Calculated properties

formula	symmetry	system	measured	method	volume [Å³ per atom]
In3(PO4)2	I-43d	-	volume 13.34 Å³/atom (293 K, diffraction)	r²SCAN	13.4
BaU2O7	I41/amd, no. 141	-	-	r²SCAN	15.4
NaCu2O2	Pnma, no. 62	-	-	r²SCAN	11.8
TiRh2Zn	Fm-3m	-	-	r²SCAN	13.8
YUO4	Fddd, no. 70	-	-	GGA-PBE	13.0
Li2ReBr6	P-31m, no. 162	-	-	r²SCAN+rVV10	25.6
cubic double perovskite Ba2CaMoO6	-	-	volume 14.71 Å³/atom (diffraction)	GGA-PBE	15.1
YRh2Si	R-3m, no. 166	-	-	GGA-PBE	16.8
MnCrVO6	P42nm, no. 102	-	-	r²SCAN+U	9.6
NaLi3MnH6	R-3m, no. 166	-	-	r²SCAN	9.8
Mg3As2Cl12	Cm, no. 8	-	-	r²SCAN+rVV10	27.0
α-LiBO2	-	no spin	LiBO2 (P21/c): volume 9.26 Å³/atom (diffraction)	r²SCAN+rVV10	9.1